Ti3Pd4Sb4 (space group I-42m) | PET-MAD-S 1.6 (machine-learned potential) | bulk modulus 104 GPa
tetragonal zirconium oxide | SevenNet-l3i5 (machine-learned potential) | bulk modulus 159 GPa; vs experiment: ZrO2 (P21/c): bulk modulus = 159 GPa (powder, 298 K, synchrotron X-ray diffraction under hydrostatic pressure)
LaCuO3 (space group Pbcm) | SevenNet-0 (machine-learned potential) | bulk modulus 109 GPa
W8Mo (space group I4/mmm) | PET-OMat-S (machine-learned potential) | bulk modulus 288 GPa
Sr4MnRe3Si4 (space group I-42m) | PET-OMat-S (machine-learned potential) (remark: not the ground state) | bulk modulus 38 GPa
Y2ScH3I6 (space group Cm) | HSE06+D3(BJ) | bulk modulus 33 GPa
WMo3Se4Te4 (space group Cm) | PET-OMat-S+D3(BJ) (machine-learned potential) | bulk modulus 55 GPa
Ti3Ru2Pt (space group P4/mmm) | PET-OMat-S (machine-learned potential) | bulk modulus 196 GPa
NaLi2Lu3Rh3Sb3 (space group Imm2) | r²SCAN | bulk modulus 105 GPa
Cd4HgTeSSe3 (space group Pm) | Stillinger-Weber (force field) | bulk modulus 52 GPa
MgZn3W4N8 (space group C2/m) | PET-OMAD-S (machine-learned potential) | bulk modulus 267 GPa
ZnCo3Te4O12 (space group P-1) | r²SCAN (remark: not the ground state) | bulk modulus 97 GPa
Rh8In (space group I4/mmm) | PET-OMat-S (machine-learned potential) | bulk modulus 213 GPa
ScZr2Fe (space group Pnma) | SevenNet-l3i5 (machine-learned potential) | bulk modulus 90 GPa
Cd2Zn3S3Se2 (space group Imm2) | PET-OMAD-S+D3(BJ) (machine-learned potential) | bulk modulus 69 GPa
V2MnRu3 (space group P4/mmm) | PBEsol (remark: not the ground state) | bulk modulus 243 GPa
Sn2PbCdS4 (space group P4/mmm) | PET-MAD-S 1.6 (machine-learned potential) | bulk modulus 58 GPa
RbKMg2Sb2 (space group P4mm) | PET-OMAD-S (machine-learned potential) | bulk modulus 22 GPa
AgHg2BSe4 (space group I-4) | PET-OMat-S+D3(BJ) (machine-learned potential) | bulk modulus 59 GPa
InVO4 (space group I41/a) | PBEsol | bulk modulus 161 GPa; vs experiment: InVO4 (Cmcm): bulk modulus = 69 GPa (powder, synchrotron X-ray diffraction in a diamond-anvil cell)
Co8P8Te5Se3 (space group P1) | SevenNet-0 (machine-learned potential) | bulk modulus 110 GPa
LaCe2Sn3Bi6 (space group C2/m) | PBEsol | bulk modulus 62 GPa
BaZn2AsSb (space group P4/nmm) | LDA | bulk modulus 61 GPa
CuBiO3 (space group Pnma) | MACE-MPA-0 (machine-learned potential) | bulk modulus 76 GPa